Computed values

With r2SCAN, we obtain for Zr3CN [R3c] a density of states within about 0.2 eV of the Fermi energy of 0.719 states/eV per atom. Calculations on Sn2CdP2 [P4mm] (P = 10 GPa) with PBEsol yield a density of states within about 0.2 eV of the Fermi energy of 0.414 states/eV per atom. Calculations on Pt3PdGeSi3 [Pm] (P = 5 GPa) with vdW-DF yield a density of states within about 0.2 eV of the Fermi energy of 0.241 states/eV per atom. Calculations on ThZn2 [P6/mmm] with LDA (VWN) yield a density of states within about 0.2 eV of the Fermi energy of 1.077 states/eV per atom and an average vF of 3.350 10⁵ m/s. Measurements on unstrained CaCo2P2 (I4/mmm) find an ordered moment of 0.35 μB (single crystal, for Co, 4.2 K, zero-field 59Co NMR). With PBE, we obtain for CaCo2P2 [I4/mmm] (lattice parameters set to LaCo2P2 values) a density of states within about 0.2 eV of the Fermi energy of 0.655 states/eV per atom, a spin polarisation near the Fermi level of 30.34 %, a maximum local spin moment of 0.399 Bohr magnetons, an orientationally averaged unscreened plasma frequency of 4.101 eV, an intraband plasma energy for polarisation parallel to the basal plane of 4.441 eV and an ωp ∥ c of 3.318 eV. Calculations on LiMg2 [P63/mmc] (+2% uniaxial strain along [0001], other dimensions held) with r2SCAN (remark: doubtful) yield a density of states within about 0.2 eV of the Fermi energy of 0.366 states/eV per atom. With r2SCAN, we obtain for Sn3SSe5 [P3m1] (lattice parameters set to Pt3SSe5 values) a density of states within about 0.2 eV of the Fermi energy of 0.165 states/eV per atom. With PBEsol, we obtain for BaSnCO [P3m1] (remark: doubtful) a density of states within about 0.2 eV of the Fermi energy of 0.016 states/eV per atom. Calculations on RhCu [P-6m2] ((0001) plane strained biaxially by -2%) with SCAN (remark: doubtful: the run may have ended in a false, metastable or unconverged electronic or spin state) yield a density of states within about 0.2 eV of the Fermi energy of 1.243 states/eV per atom, an average vF of 2.944 10⁵ m/s, a maximum local spin moment of 0.000 Bohr magnetons and an E_strain of 25.48 meV/atom. With PBE+D3(BJ), we obtain for zirconium ditelluride [P-3m1] ((0001) plane strained biaxially by +2%) a density of states within about 0.2 eV of the Fermi energy of 0.314 states/eV per atom, an average vF of 4.848 10⁵ m/s, an E_strain of 5.272 meV/atom and an average in-plane stress (tensile positive) of 1.573 GPa. Experiment gives In (I4/mmm) at ambient pressure a plasma energy of 10.9 eV (unrestricted Drude plus two-Lorentz fit). Calculations on indium [I4/mmm] (P = 8 GPa) with PBE yield a density of states within about 0.2 eV of the Fermi energy of 0.413 states/eV per atom, an average vF of 15.98 10⁵ m/s, an orientationally averaged unscreened plasma frequency of 11.33 eV, an intraband plasma energy for polarisation parallel to the basal plane of 11.12 eV, an ωp ∥ c of 11.74 eV and a bulk resistivity × MFP, directional mean of 6.529 10⁻¹⁶ Ω m². Calculations on Co3Cu3Sn2 [Pmm2] with PBE yield a density of states within about 0.2 eV of the Fermi energy of 0.923 states/eV per atom, a spin polarisation near the Fermi level of -49.45 % and a maximum local spin moment of 1.137 Bohr magnetons. Experimentally, SrRuO3 (Pnma) at ambient pressure has an ordered moment of 1.4 μB (for Ru, neutron powder diffraction). With PBE, we obtain for SRO [Pm-3m] (P = 10 GPa) a density of states within about 0.2 eV of the Fermi energy of 0.551 states/eV per atom, a spin polarisation near the Fermi level of 4.33 % and a maximum local spin moment of 0.913 Bohr magnetons. Calculations on rock-salt thorium mononitride with r2SCAN yield a density of states within about 0.2 eV of the Fermi energy of 0.470 states/eV per atom, an average vF of 7.360 10⁵ m/s, a G_VRH of 92.63 GPa, an E_VRH of 238.4 GPa, a second-order elastic constant C11 of 339.5 GPa and a second-order elastic constant C12 of 110.0 GPa. With r2SCAN, we obtain for VWCrN3 [P3m1] a density of states within about 0.2 eV of the Fermi energy of 0.626 states/eV per atom. With LDA, we obtain for In2TeSe [P4/mmm] (P = 6 GPa) (remark: doubtful: the k-mesh, or the interpolation on it, may be too coarse) a density of states within about 0.2 eV of the Fermi energy of 0.522 states/eV per atom and an average vF of 6.693 10⁵ m/s. With r2SCAN, we obtain for HgRuP2 [R3m] (P = 6 GPa) a density of states within about 0.2 eV of the Fermi energy of 0.702 states/eV per atom and an average vF of 4.198 10⁵ m/s. Calculations on Y3Ir2Ga2Sb2 [C2/m] with PBEsol yield a density of states within about 0.2 eV of the Fermi energy of 0.465 states/eV per atom. With PW91, we obtain for Cs2MoCdF6 [Fm-3m] a density of states within about 0.2 eV of the Fermi energy of 0.767 states/eV per atom, a spin polarisation near the Fermi level of 100 % and a maximum local spin moment of 1.670 Bohr magnetons. With BLYP, we obtain for WPtGe [P-62m] a density of states within about 0.2 eV of the Fermi energy of 0.685 states/eV per atom. Calculations on V3PdCu3Mg [P4mm] (-2.4% biaxial strain in the (001) plane) with PBEsol (remark: doubtful: the average over energy may be far from the value at the Fermi level itself, and can even change the other way) yield a density of states within about 0.2 eV of the Fermi energy of 0.623 states/eV per atom. With r2SCAN, we obtain for MnP-type nickel monosilicide [Pnma] (+1% [010] uniaxial strain) a density of states within about 0.2 eV of the Fermi energy of 0.228 states/eV per atom. Calculations on CaCu5-type lanthanum pentanickel [P6/mmm] ((0001) plane strained biaxially by +1.6%) with PW91 yield a density of states within about 0.2 eV of the Fermi energy of 0.995 states/eV per atom, a spin polarisation near the Fermi level of -31.88 % and a maximum local spin moment of 0.328 Bohr magnetons. Calculations on InScO3 [Pm-3m] (lattice parameters set to InAlO3 values) with r2SCAN yield a density of states within about 0.2 eV of the Fermi energy of 0.244 states/eV per atom.